Benchmark for LiLa4CuO8 (Cmmm)

Volume. Calculations give 12.87 Å³/atom with PET-MAD-S 1.6 (machine-learned potential), 12.89 Å³/atom with SevenNet-0+D3(BJ) (machine-learned potential), 13.05 Å³/atom with r²SCAN, 12.96 Å³/atom with vdW-DF-cx, 12.42 Å³/atom with DFT-LDA, 13.28 Å³/atom with GGA-PBE and 12.94 Å³/atom with HSE. Experiment gives 12.96 Å³/atom (diffraction).